* tetragonal Zr3PdCu2 [P4/mmm]: r²SCAN volume 18 Å³ per atom
* monoclinic NaGa2PaCl8 [P2/m]: r²SCAN+rVV10 volume 30 Å³ per atom
* monoclinic MoNiB2 [P21/m]: r²SCAN volume 9 Å³ per atom
* cubic SrAg4Bi [F-43m]: r²SCAN volume 22 Å³ per atom
* orthorhombic CeFe2Al8 [Pbam]: r²SCAN volume 16 Å³ per atom
* La3ScNi8 [R3m]: r²SCAN volume 16 Å³ per atom
* Mg2Ni3Ge2 [R3m]: r²SCAN volume 14 Å³ per atom
* hexagonal CaLaMg14 [P-6m2]: r²SCAN volume 25 Å³ per atom
* monoclinic NiGeP3 [Cc]: r²SCAN volume 16 Å³ per atom
* Li2TlInS4 [I-4]: r²SCAN volume 23 Å³ per atom
* monoclinic NaCr5S8 [Cm]: r²SCAN volume 18 Å³ per atom
* tetragonal SrAg9Zn2 [I41/amd]: r²SCAN volume 19 Å³ per atom
* MgCdTi2O6 [R3]: r²SCAN volume 11 Å³ per atom
* triclinic C18H36I20N4 [P-1]: r²SCAN+rVV10 volume 17 Å³ per atom
* monoclinic C5H9Cl2N3 [P21/c]: r²SCAN+rVV10 volume 10 Å³ per atom [measured: volume = 10.66 Å³/atom (296 K, diffraction)]
* cubic La7Mg [Fm-3m]: r²SCAN volume 35 Å³ per atom